orthorhombic BaSi2 (space group Pnma), +1.5% uniaxial strain along [001], other dimensions held
functional: r²SCAN
remark: doubtful
ε_∞ (isotropic average): 10.05
directionally averaged long-wavelength refractive index: 3.171

B4P2AsSb (space group P-4m2)
functional: PET-OMat-S (machine-learned potential)
elastic modulus C44: 132.1 GPa
Poisson's ratio (Voigt–Reuss–Hill average): 0.158
H_V (empirical estimate): 17.33 GPa
isotropic aggregate V_P: 7.891 km/s
polycrystalline shear wave velocity: 5.027 km/s
Debye temperature Θ_D from the average sound velocity: 686.0 K

tetragonal Nb3Ru4Cu (space group I4/mmm)
functional: TM
cell volume per atom: 14.9 A^3/atom

cubic In4BiSb3 (space group P-43m)
functional: r²SCAN
calculated bandgap energy: 0.00 eV

tetragonal BeZnPbSiAs4 (space group I-4)
functional: HSE12
calculated bandgap energy: 0.58 eV

orthorhombic CaLaPdZn (space group Amm2)
functional: r²SCAN
λ: 0.728
average distance an electron travels between collisions at 300 K: 3.535 nm

tetragonal TiCo2Al2 (space group I4/mmm)
functional: GGA-PBEsol
lowest optical-branch frequency at the BZ center (negative for an imaginary mode): 162.5 1/cm

monoclinic CdSbS2Br (space group C2/m)
functional: r²SCAN
crystal density: 4.969 g/cm3
⟨d_NN⟩: 2.602 angstrom
cell parameter a: 13.07 angstrom
lattice parameter b: 3.942 angstrom
c lattice constant: 9.818 angstrom
cell angle beta (conventional cell): 91.62 degrees
expt.: a = 12.938 Å (293.15 K, X-ray diffraction, on the paper's own axes)

hcp ruthenium metal (space group P63/mmc), ε = +3% along [0001], all other strain components zero
functional: N12
remark: doubtful
strain energy: 22.24 meV atom⁻¹

cubic Cd4SeS3 (space group P-43m)
functional: Stillinger-Weber (force field)
cell volume per atom: 25.5 A^3/atom

trigonal Sc3HfSn2C2 (space group P3m1)
functional: GGA-PBEsol
electronic DOS in a window of about ±0.2 eV centered on the Fermi energy: 0.340 states/eV per atom
Hill shear modulus: 76.66 GPa
Young's modulus E in the Hill approximation: 186.9 GPa
elastic modulus C11: 226.1 GPa
elastic modulus C12: 63.77 GPa
elastic modulus C13: 51.69 GPa

trigonal Rh3NiGa2 (space group P-3m1)
functional: r²SCAN
lowest optical-branch frequency at the BZ center (negative for an imaginary mode): 135.9 1/cm

tetragonal GaGe2Bi (space group I-42d)
functional: GGA-PBEsol
remark: metallic, and in good metals electrons carry most of the heat; the lattice part leaves out scattering by electrons, so may be too high
lowest optical-branch frequency at the BZ center (negative for an imaginary mode): 42.31 1/cm
average κ_L at 300 K: 9.489 W m-1 K-1
κ_ph(300 K) perpendicular to the c axis: 9.638 W m-1 K-1
lattice thermal conductivity parallel to c (300 K): 9.191 W m-1 K-1
isotopically pure lattice thermal conductivity κ_pure at 300 K, averaged over x, y and z: 9.612 W m-1 K-1

monoclinic AlNbO4 (space group C2/m), -2% biaxial strain in the (001) plane
functional: r2SCAN+D3(BJ)-ATM
calculated bandgap energy: 4.09 eV

monoclinic ZrScRh10 (space group C2/m), ε = -2.25% along [100], all other strain components zero
functional: PET-OMAD-S (machine-learned potential)
remark: without LO-TO splitting
highest phonon wavenumber at q = 0 (without LO–TO splitting): 271 1/cm

monoclinic LiC2S2 (space group C2/m)
functional: LDA
heat of formation: -0.09 eV per atom

tetragonal Li3Zn (space group P4/mmm)
functional: r²SCAN
heat of formation: -0.06 eV per atom

tetragonal YCo2Ge2 (space group I4/mmm), (001)-plane biaxial strain: -3%
functional: MACE-MPA-0 (machine-learned potential)
cell volume per atom: 15.5 A^3/atom

rhombohedral CsYIn2Br6 (space group R3)
functional: MS1
cell volume per atom: 42.8 A^3/atom

tetragonal Ca3Ga2O6 (space group I4/mmm), pressure: 9 GPa
functional: r²SCAN
cell parameter a: 3.703 angstrom
c lattice constant: 18.53 angstrom
crystal density: 4.650 g/cm3
⟨d_NN⟩: 1.969 angstrom
d_min(Ga–first shell): 1.837 angstrom
maximum first-shell bond length around gallium: 1.890 angstrom

trigonal HfZrTi2S8 (space group P3m1), ε = -3% along [11-20], all other strain components zero
functional: MACE-MPA-0+D3(BJ) (machine-learned potential)
remark: without LO-TO splitting
highest phonon wavenumber at q = 0 (without LO–TO splitting): 361 1/cm

rhombohedral Hf3ON (space group R3m), at the lattice parameters of Hf3CN
functional: LDA
electronic DOS in a window of about ±0.2 eV centered on the Fermi energy: 0.378 states/eV per atom

cubic RhPtSi (space group F-43m)
functional: LDA
electronic DOS in a window of about ±0.2 eV centered on the Fermi energy: 0.312 states/eV per atom
average v_F: 9.296 10⁵ m/s
Hill shear modulus: 89.48 GPa
Young's modulus E in the Hill approximation: 239.9 GPa
elastic modulus C11: 462.1 GPa
elastic modulus C12: 144.8 GPa

SrErIr4 (space group F-43m)
functional: GGA-PBEsol
heat of formation: -0.46 eV per atom

CaCd3O4 (space group Pm-3m)
functional: r²SCAN
cell volume per atom: 13.2 A^3/atom

Y3AlHf2N4 (space group Cm)
functional: rVV10
bulk modulus B: 118 GPa

Ti3AuN (space group Pm-3m), +1% biaxial strain in the (001) plane
functional: MS1
electronic DOS in a window of about ±0.2 eV centered on the Fermi energy: 0.593 states/eV per atom
electron spin polarization in an energy window around E_F: 45.71 %
max. atomic spin moment m_s: 0.374 μ_B
strain energy: -0.394 meV atom⁻¹
average in-plane normal stress (+ tensile, − compressive): 1.849 GPa

hexagonal-diamond Ge (space group P63/mmc), +1% uniaxial strain along [1-100]
functional: MACE-MPA-0 (machine-learned potential)
strain energy: 0.871 meV atom⁻¹
uniaxial tensile stress (negative in compression): 1.183 GPa

tetragonal CdZn2S2Se (space group I-4m2), pressure: 3 GPa
functional: r²SCAN
cell parameter a: 3.917 angstrom
c lattice constant: 16.88 angstrom
crystal density: 4.954 g/cm3
⟨d_NN⟩: 2.369 angstrom
d_min(Se–first shell): 2.412 angstrom
maximum first-shell bond length around selenium: 2.412 angstrom

cubic Ba2NbSnO6 (space group Fm-3m)
functional: GGA-PBEsol
cell volume per atom: 14.7 A^3/atom

tetragonal LaPd2GeSi (space group I4mm), at the lattice parameters of LaCu2GeSi
functional: vdW-DF3-opt2
electronic DOS in a window of about ±0.2 eV centered on the Fermi energy: 0.551 states/eV per atom

hexagonal LiAuSi2 (space group P-6m2)
functional: PET-MAD-S 1.6 (machine-learned potential)
lowest optical-branch frequency at the BZ center (negative for an imaginary mode): 19.87 1/cm